First-principles data

With PBEsol, we obtain for orthorhombic Hf₅ZrC₂P₂ (No. 38) (-1.5% biaxial strain in the (100) plane) an atomic volume of 15.3 Å3/atom.
Calculations on hexagonal NbNi₆Ge₆ (No. 191) with optB88-vdW yield an atomic volume of 13.6 Å3/atom.
With PET-OMat-S+D3(BJ) (machine-learned potential), we obtain for C22H12N2O2S (P-1) (at 4 GPa) an atomic volume of 8.3 Å3/atom. When C22H12N2O2S (P-1) at ambient pressure is measured, the volume is 10.21 Å³/atom (173 K, diffraction).
Calculations on BaTl2O4 (Cmcm) with r2SCAN yield an atomic volume of 15.8 Å3/atom.
Calculations on tetragonal Ti₄AuTl₃ (No. 123) with r2SCAN yield an atomic volume of 18.9 Å3/atom.
With PET-OMat-S (machine-learned potential), we obtain for monoclinic AlTa₂Nb₄ (No. 12) an atomic volume of 18.0 Å3/atom.
With PBEsol, we obtain for orthorhombic BaCuSi₂ (No. 63) an atomic volume of 20.5 Å3/atom.
Calculations on rhombohedral Hf₅C₃P₂ (No. 166) with SOGGA yield an atomic volume of 14.2 Å3/atom.
With PET-OMAD-S+D3(BJ) (machine-learned potential), we obtain for orthorhombic Al₃B₄P₅As₂ (No. 44) an atomic volume of 15.2 Å3/atom.
Calculations on MgSc2S4 (Fd-3m) (+1.5% uniaxial strain along [001]) with PET-MAD-S 1.6 (machine-learned potential) yield an atomic volume of 21.7 Å3/atom. Measurements on unstrained MgSc2S4 (Fd-3m) find a volume of 21.43 Å³/atom (diffraction).
Calculations on monoclinic KNa₂Au₃AsP (No. 8) (R3m order) with PBEsol yield an atomic volume of 23.0 Å3/atom.
With PBEsol, we obtain for V3B4 (Immm) an atomic volume of 8.3 Å3/atom. When it is measured, the volume is 8.52 Å³/atom (diffraction).
Calculations on tetragonal NbW₆Al (No. 123) (+1.6% biaxial strain in the (001) plane) with r2SCAN yield an atomic volume of 16.3 Å3/atom.
With PET-OMat-S (machine-learned potential), we obtain for triclinic Hf₃Au₃Zn₃Al₂Ga (No. 2) an atomic volume of 17.4 Å3/atom.
With HSE06, we obtain for LiC2S2 (C2/m) an atomic volume of 19.0 Å3/atom.
With PBEsol, we obtain for Ti2Co4CuAg (P4/mmm) (at 10 GPa) an atomic volume of 11.5 Å3/atom.
Calculations on orthorhombic Au₂Cu₃ (No. 43) with r2SCAN yield an atomic volume of 14.1 Å3/atom.
Calculations on trigonal ZnHg₂SSe₂ (No. 156) (at 1.5 GPa) with PBEsol yield an atomic volume of 20.2 Å3/atom.
With r2SCAN, we obtain for monoclinic zinc tungstate an atomic volume of 11.0 Å3/atom. As measured, ZnWO4 (P2/c) has a volume of 11.03 Å³/atom (diffraction).
With HSE06, we obtain for monoclinic ZrTi₃Pd₄In₂Sb₂ (No. 5) an atomic volume of 19.9 Å3/atom.
Calculations on orthorhombic MgAg₂GeSe₄ (No. 40) with MACE-MPA-0 (machine-learned potential) yield an atomic volume of 27.0 Å3/atom.
With HSE06, we obtain for monoclinic K₂TiBr₄I₂ (No. 12) an atomic volume of 36.3 Å3/atom.
With PET-OMat-S (machine-learned potential), we obtain for monoclinic In₆N₂P₃Sb (No. 6) an atomic volume of 23.8 Å3/atom.
Calculations on WC-type molybdenum phosphide with PET-MAD-S 1.6 (machine-learned potential) yield an atomic volume of 14.4 Å3/atom. In experiments on it, the volume is 14.35 Å³/atom (diffraction).